{"compound": "nickel orthotellurate (Ni3TeO6)", "space_group": "No. 146", "method": "SevenNet-0 (machine-learned potential)", "remark": "not the ground state", "mean atomic volume [Å^3/atom]": 10.7, "experiment": "volume = 10.34 Å³/atom (diffraction)"}
{"compound": "SnGeSe2", "space_group": "P4mm", "method": "r2SCAN+rVV10", "mean atomic volume [Å^3/atom]": 26.0}
{"compound": "ordered Ge1.5Si1.5N4", "space_group": "No. 146", "system": "uniaxially strained by +0.5% along [0001]", "method": "GGA-PBE", "mean atomic volume [Å^3/atom]": 10.7}
{"compound": "Mg4ReN4", "space_group": "P-43m", "method": "MACE-MPA-0 (machine-learned potential)", "mean atomic volume [Å^3/atom]": 12.7}
{"compound": "O6Pb2RuTi", "space_group": "No. 87", "system": "uniaxially strained by -0.8% along [001]", "method": "SevenNet-0 (machine-learned potential)", "mean atomic volume [Å^3/atom]": 12.5}
{"compound": "Hg2Mn4Se5Te", "space_group": "No. 156", "method": "GGA-PBEsol", "mean atomic volume [Å^3/atom]": 26.8}
{"compound": "CdSSeZn", "space_group": "No. 156", "system": "(0001) plane strained biaxially by +0.75%", "method": "GGA-PBEsol", "mean atomic volume [Å^3/atom]": 23.8}
{"compound": "CN2Nb2Ti", "space_group": "No. 107", "system": "uniaxially strained by -0.8% along [001]", "method": "GGA-PBE", "mean atomic volume [Å^3/atom]": 10.6}
{"compound": "FeHfO6Sr2", "space_group": "No. 225", "system": "(001) plane strained biaxially by +0.8%", "method": "GGA-PBEsol", "remark": "doubtful", "mean atomic volume [Å^3/atom]": 12.1}
{"compound": "O5TaV", "space_group": "No. 107", "method": "PET-OMAD-S (machine-learned potential)", "mean atomic volume [Å^3/atom]": 16.9, "experiment": "O5TaV (Pnma): volume = 16.19 Å³/atom (diffraction)"}
{"compound": "CuAu-ordered Al0.5Ga0.5N", "system": "(001) plane strained biaxially by +1%", "method": "PET-MAD-S 1.6+D3(BJ) (machine-learned potential)", "mean atomic volume [Å^3/atom]": 10.9}
{"compound": "rock salt gadolinium nitride", "system": "(001) plane strained biaxially by -3%", "method": "GGA-PBEsol", "mean atomic volume [Å^3/atom]": 14.3, "experiment": "unstrained GdN (Fm-3m): volume = 15.62 Å³/atom (diffraction)"}
{"compound": "PZT 50/50 (Pb2ZrTiO6)", "space_group": "No. 44", "method": "GGA-PBE", "mean atomic volume [Å^3/atom]": 13.9}
{"compound": "Mg6O12SW", "space_group": "No. 148", "method": "r²SCAN", "mean atomic volume [Å^3/atom]": 10.1}
{"compound": "MoO9W2", "space_group": "No. 65", "system": "uniaxially strained by -1.5% along [010]", "method": "GGA-PBE", "mean atomic volume [Å^3/atom]": 15.2}
{"compound": "CdZrNi2In", "space_group": "Cmmm", "system": "-0.5% uniaxial strain along [001]", "method": "GGA-PBEsol", "mean atomic volume [Å^3/atom]": 16.6}
{"compound": "CrN4Nb2Ti", "space_group": "No. 10", "method": "GGA-PBE", "mean atomic volume [Å^3/atom]": 10.0}
{"compound": "baddeleyite (zirconia)", "system": "uniaxially strained by +2.4% along [100]", "method": "GGA-PBEsol", "mean atomic volume [Å^3/atom]": 11.8, "experiment": "unstrained ZrO2 (P21/c): volume = 11.73 Å³/atom (298 K, diffraction)"}
{"compound": "W2TeO9", "space_group": "Cmmm", "method": "GGA-PBE", "mean atomic volume [Å^3/atom]": 15.1}
{"compound": "AgF6Li2", "space_group": "No. 136", "method": "SevenNet-0 (machine-learned potential)", "mean atomic volume [Å^3/atom]": 11.8}
{"compound": "C5GeSi6", "space_group": "No. 8", "system": "under 4 GPa pressure", "method": "GGA-PBE", "mean atomic volume [Å^3/atom]": 11.7}
{"compound": "cubic LaAlO3", "space_group": "Pm-3m", "system": "+0.8% biaxial strain in the (001) plane", "method": "PBEsol+D3(BJ)", "mean atomic volume [Å^3/atom]": 10.7, "experiment": "unstrained LaAlO3 (Pm-3m): volume = 11.11 Å³/atom (diffraction)"}
{"compound": "InAl2AsSb2", "space_group": "I-4m2", "method": "PET-MAD-S 1.6 (machine-learned potential)", "mean atomic volume [Å^3/atom]": 28.8}
{"compound": "rutile titanium dioxide", "space_group": "No. 136", "system": "(110) plane strained biaxially by +3%", "method": "GGA-PBEsol", "mean atomic volume [Å^3/atom]": 10.9, "experiment": "unstrained TiO2 (P42/mnm): volume = 10.41 Å³/atom (diffraction)"}